Computed values

Task: estimate the DFT-r2SCAN result for orthorhombic BaGa2Se3S in Ama2.
Answer: theoretical energy band gap 2.40 eV

Q: What does r²SCAN+U give for triclinic Y7TiGeW7O32 in P1?
A: The theoretical energy band gap is 1.33 eV.

Q: What does DFT-HSE06 give for La6Sc4GaAl4BO24 in I-4c2?
A: The theoretical energy band gap is 4.72 eV.

Task: estimate the DFT-HSE06 result for trigonal ScGaS3 in P3c1.
Answer: theoretical energy band gap 2.25 eV

Task: estimate the DFT-r2SCAN result for trigonal VBe2C2 in P-3m1.
Answer: theoretical energy band gap 0.00 eV

Task: estimate the DFT-HSE06 result for trigonal BiIF2 in P-3m1.
Answer: theoretical energy band gap 1.58 eV

Experimentally, La2Sn2O7 (Fd-3m) has an optical gap of 3.93 eV (cubic, hydrothermal powder, 13 nm crystallites, from absorption edge, UV-vis diffuse reflectance).
Task: estimate the DFT-HSE06 result for La2Sn2O7 in Fd-3m.
Answer: theoretical energy band gap 4.40 eV

Task: estimate the DFT-r2SCAN result for Cr4AlB4 in Immm.
Answer: theoretical energy band gap 0.00 eV

Q: What does DD-r²SCANH with spin-orbit coupling give for monoclinic LuCu3O6 in C2/m?
A: The theoretical energy band gap is 0.97 eV.

As measured, Bi2O3 (P21/c) has a band gap of 2.8 eV (approximate).
Q: What does an optimally tuned hybrid with spin-orbit coupling give for tetragonal Bi2O3 (bismuth sesquioxide) in P42/n?
A: The theoretical energy band gap is 2.51 eV.

Experiment gives NaInS2 (R-3m) a band gap of 2.3 eV.
Q: What does DFT-HSE06 give for rhombohedral NaInS2 in R-3m?
A: The theoretical energy band gap is 2.80 eV.

Task: estimate the DFT-HSE06 result for tetragonal Zn15Sn2Ge15As32 in P-4.
Answer: theoretical energy band gap 0.00 eV

Q: What does DFT-HSE06 give for rhombohedral TlIn(BO3)2 in R32?
A: The theoretical energy band gap is 3.05 eV.

Task: estimate the DFT-r2SCAN result for rhombohedral Ca7SnGe8F48 in R3.
Answer: theoretical energy band gap 5.25 eV

Q: What does DFT-r2SCAN give for orthorhombic La2SiO4Te in Pbcm?
A: The theoretical energy band gap is 2.42 eV.

Q: What does r²SCAN+rVV10 give for Mg2ZnO3 in Cmc21?
A: The theoretical energy band gap is 3.15 eV.

Q: What does DD-r²SCANH with spin-orbit coupling give for cubic MgCd3Se4 in P-43m?
A: The theoretical energy band gap is 2.41 eV.

Task: estimate the DFT-HSE06 result for rhombohedral SrBiAlTiO6 in R3.
Answer: theoretical energy band gap 4.50 eV

Q: What does DD-RSH-CAM with spin-orbit coupling give for tetragonal LaAgOS (lanthanum silver oxysulfide) in P4/nmm?
A: The theoretical energy band gap is 2.80 eV.

Task: estimate the DFT-r2SCAN result for Co12Zn3InN3 in R-3m.
Answer: theoretical energy band gap 0.00 eV

Experimentally, ZnMoO4 (P-1) has an optical gap of 3.96 eV (roughly, as the cut-off of a 2 mm thickness, at an unstated temperature, by optical transmission, on a single crystal).
Task: estimate the DFT-HSE06 result for alpha-zinc molybdenum oxide.
Answer: theoretical energy band gap 5.10 eV

Q: What does DFT-r2SCAN give for trigonal NaGa7Hf2N10 in P3m1?
A: The theoretical energy band gap is 0.21 eV.

Q: What does DFT-HSE06 give for orthorhombic Y2ZnTe4 in Pnma?
A: The theoretical energy band gap is 1.72 eV.

Task: estimate the DFT-r2SCAN result for orthorhombic CsBa4Nb5WO20 in Pmmm.
Answer: theoretical energy band gap 0.80 eV

In the lab, SrBi2O6 (P-31m) shows an optical gap of 2.0 eV (diffuse reflectance).
Task: estimate the an optimally tuned hybrid with spin-orbit coupling result for trigonal SrBi2O6 in P-31m.
Answer: theoretical energy band gap 3.33 eV

Q: What does DFT-HSE06 give for orthorhombic NaScSiO4 in Pnma?
A: The theoretical energy band gap is 6.37 eV.

Q: What does G0W0 with spin-orbit coupling give for rhombohedral Na8SnO6 in R-3?
A: The theoretical energy band gap is 4.48 eV.

Q: What does DFT-r2SCAN give for trigonal Sc2Zr3Hg4B8 in P-3m1?
A: The theoretical energy band gap is 0.00 eV.

Measurements on MgSe (zincblende, F-43m) find a band gap of 4.0 eV.
Task: estimate the HSE06 with spin-orbit coupling result for rock-salt magnesium selenide.
Answer: theoretical energy band gap 2.52 eV

Experimentally, CuAlS2 (I-42d) has a band gap of 3.46 eV (chalcopyrite).
Q: What does r²SCANh give for chalcopyrite copper aluminium disulphide?
A: The theoretical energy band gap is 3.01 eV.

Q: What does r²SCANh give for monoclinic Na2Ba7Si2S7 in P21/m?
A: The theoretical energy band gap is 2.12 eV.

Experiment gives BaHf0.5Ti0.5O3 (alloy, amorphous) an optical gap of 4.6 eV (film, spectroscopic ellipsometry).
Task: estimate the DFT-HSE06 result for cubic Ba2HfTiO6 in Fm-3m.
Answer: theoretical energy band gap 3.99 eV